Crystal & Space group & measured & Functional & Result \\
\hline
ZnMnF6 & P-31c & - & r²SCAN+U shifted to the HSE06 gap & n(0) 1.70; clamped-ion dielectric permittivity ε(∞) 2.88; real part of the complex refractive index at 589 nm 1.73; long-wavelength birefringence 0.021; birefringence Δn at 589 nm 0.024; Abbe coefficient 27 \\
Ba5PdAu2N & Cmc21, No. 36 & - & r2SCAN & average QTAIM atomic volume of Ba 30.8 Å^3; average QTAIM atomic volume of Pd 39.9 Å^3; average QTAIM atomic volume of Au 44.4 Å^3; average QTAIM atomic volume of N 22.2 Å^3 \\
In2(CN2)3 & R-3c, No. 167 & - & r2SCAN & shear modulus 30.5 GPa; E 81.5 GPa; Poisson's ratio (μ) 0.33; density 3.75 g cm⁻³; K 68.3 GPa; universal elastic anisotropy index 2.7 \\
C16H18N4O2 & P-1, No. 2 & - & r²SCAN+rVV10 shifted to the HSE06 gap & direct absorption edge (α = 1 μm⁻¹) 4.81 eV; theoretical energy difference ΔE (absorption onset minus band gap) 0.16 eV; direct absorption edge (α = 10 μm⁻¹) 5.09 eV; linear absorption coefficient (direct transitions, 589 nm) 0.00 per μm; ideal solar cell efficiency for a 0.5 μm thick absorber with direct absorption only 0.0 % \\
CaSe2O5 & Pbcn, No. 60 & CaSe2O5 (Pbca): volume 14.98 Å³/atom (diffraction) & r2SCAN & average volume per atom 16.4 A^3/atom \\
K2OsO2Br4 & I4/mmm, No. 139 & - & r²SCAN+rVV10 shifted to the HSE06 gap & n(0) 2.01; clamped-ion dielectric permittivity ε(∞) 4.04; real part of the complex refractive index at 589 nm 2.10; long-wavelength birefringence 0.106; birefringence Δn at 589 nm 0.129; Abbe coefficient 14 \\
YRu2Ge2 & I4/mmm, No. 139 & - & r2SCAN & ratio of absorption cross-section to particle volume for a small sphere suspended in water at wavelengths of 400 to 700 nm 17 μm²/μm³; ratio of absorption cross-section to particle volume for a small sphere suspended in water at wavelengths of 700 to 1350 nm 8.2 μm²/μm³ \\
Co2Fe3V(PO4)6 & P1, No. 1 & - & r²SCAN+U & number of electrons in occupied 3d states per Co atom 7.1; mean energy of the filled cobalt 3d states measured from the valence band edge -2.53 eV; number of electrons in occupied 3d states per Fe atom 5.6; mean energy of the filled iron 3d states measured from the valence band edge -5.76 eV; number of electrons in occupied 3d states per V atom 2.8; mean energy of the filled vanadium 3d states measured from the valence band edge -4.64 eV \\
SrCo2(HAsO4)(AsO4)(OH)·H2O & P21/c, No. 14 & - & HSE06 & theoretical E_gap 4.24 eV \\
α-CaZn2(PO4)2 & - & - & r2SCAN & K/G 2.13; P-wave velocity V_P 5.50 km/s; transverse acoustic velocity 2.96 km/s; average elastic wave velocity v_m 3.30 km/s; θ_D 422 K; minimum lattice thermal conductivity κ_min 1.2 W/mK \\
Hf2ZrIn & P4/mmm & - & r2SCAN & minimum Hf–Hf interatomic distance 3.13 Å; d_NN(Zr–In) 3.13 Å \\
Ti2NiPdGe2 & Pm & - & r²SCAN shifted to the HSE06 gap & refractive index at 589 nm for light polarized nearly perpendicular to the ab plane 5.35; principal refractive index at 589 nm (4° from a) 5.78; b-axis refractive index at 589 nm 5.83 \\
Na5MnS4 & Pmmn & - & r2SCAN & electric field gradient (EFG) V_zz at manganese nuclei -0.80 ×10²¹ V/m²; electric field gradient asymmetry η at the manganese nucleus 0.64; magnitude of the Mn quadrupole coupling constant 6.40 MHz; highest zero-field quadrupole resonance frequency of the Mn nuclei 1.80 MHz \\
PtTe2I & C2/m, No. 12 & - & r²SCAN+rVV10 & density of states at the Fermi energy 0.43 per eV per atom \\
Fe7Ge4 & P-6m2, No. 187 & - & r2SCAN & density of states at the Fermi energy 0.46 per eV per atom \\
CsK2Mg3H9 & R-3m, No. 166 & - & HSE06 & theoretical smallest valence-to-conduction band separation at the same k-point 4.19 eV; theoretical band gap including spin-orbit coupling 3.68 eV \\